When In3NiCa (Pnma, orthorhombic) is calculated with r2SCAN, the calculated band gap E_g is 0.00 eV. We ran PBE on Ir2TiGa (Fm-3m) and found that its crystallographic density D_x is 14.16 g/cm3, its signed distance to the hull of all other phases (positive above) is 21 meV/atom, its energy of cohesion is 6.30 eV atom⁻¹ and its density of states at the Fermi energy is 1.58 per eV per atom. When MnThSbN (P4/nmm, tetragonal) (double counting: following, kelvin: 600) is calculated with PBEsol+DMFT at 600 K, the relative DMFT spectral weight of the magnetic ions at the poorer gap edge (taken as 0 for no gap or a gap set by a wide band) is 18 %. We ran PBE on PbF2 (P41212) and found that its magnetization M is 0.00 Bohr magnetons per atom. When OsNaO3 (R-3c, rhombohedral) is calculated with Slack's formula on r2SCAN's elastic constants, the κ_lat at 300 K from Slack's equation is 10.0 W/(m K). We ran HSE06 on lithium silicofluoride (P21212, orthorhombic) and found that its volume is 9.9 Å³/atom. When Co8Mn9B2 (Cmmm, orthorhombic) is calculated with PBE, the max. atomic moment is 2.84 μB, the spontaneous magnetization is 1.90 T, the magnitude of the spin polarization at the Fermi level is 60 % and the FM stabilisation energy against the most favourable competing order is 5 meV per magnetic atom. When tolovkite (IrSbS) (P213) (start: r²SCAN) is calculated with G0W0@r2SCAN, the minimum direct gap from r²SCAN-based G₀W₀ is 2.14 eV and the energy of the minimum direct gap above E_g in r²SCAN-based G₀W₀ is 0.21 eV. We ran PBE on Pt2Y (Fd-3m, cubic) and found that its G is 74.9 GPa and its Young's modulus of elasticity is 195 GPa. We ran PBE on SrBaO2 (P63/mmc, hexagonal) and found that its volume is 19.5 Å³/atom. Measurements on PtO2 (P-3m1) find a band gap of 1.3 eV (film, optical). We ran r2SCAN+rVV10 on β-PtO2 (Pnnm) and found that its calculated band gap E_g is 0.87 eV. We ran r2SCAN+rVV10 on MnNiMg5LiO8 (Immm, orthorhombic) and found that its volume is 9.1 Å³/atom. When AlZrFe2 (Fm-3m, cubic) is calculated with PBE, the crystallographic density D_x is 6.89 g/cm3, the signed distance to the hull of all other phases (positive above) is 73 meV/atom, the energy of cohesion is 5.18 eV atom⁻¹ and the density of states at the Fermi energy is 1.06 per eV per atom. When TiCu3Cl6 (P31m, trigonal) is calculated with r2SCAN+U+rVV10, the calculated smallest direct band-gap energy E_g,dir is 1.51 eV. When Ru8La3B6 (Fmmm, orthorhombic) is calculated with r2SCAN, the ΔH_f is -0.48 eV atom⁻¹. We ran G0W0@r2SCAN (with r2SCAN's spin-orbit coupling added) on IrCaBaH5 (P4/nmm, tetragonal) and found that its calculated direct QP gap (G₀W₀+SOC) is 1.26 eV and its calculated G0W0+SOC direct–fundamental gap difference is 0.00 eV.